Calculated properties

PET-OMat-S (machine-learned potential) gives a neutral Ir-on-Mn antisite in half-Heusler IrMnSb [F-43m] (24-atom cell, from the pure elements) a formation energy E_f of 1.02 eV.
DFT-PBE gives hexagonal HfMoN2 [P-6m2] a cell length a of 3.005 Å and a c-axis lattice parameter of 5.561 Å.
hybrid DFT (HSE06) predicts that a two-dimensional (2D) nanosheet of r-BN [R3m] (1 monolayer) has a calculated minimum direct energy gap of 6.100 eV. Measurements on BN (hexagonal (layered), P63/mmc) find a smallest direct gap of 6.42 eV (film, 300 K, photocurrent excitation spectroscopy).
MACE-MPA-0 (machine-learned potential) predicts that the H(i)× defect in orthorhombic Bi2SO5 [Aem2] (32-atom supercell, elemental reference states) (remark: doubtful: it includes the strain energy of another functional's geometry) has a formation energy E_f of 1.26 eV.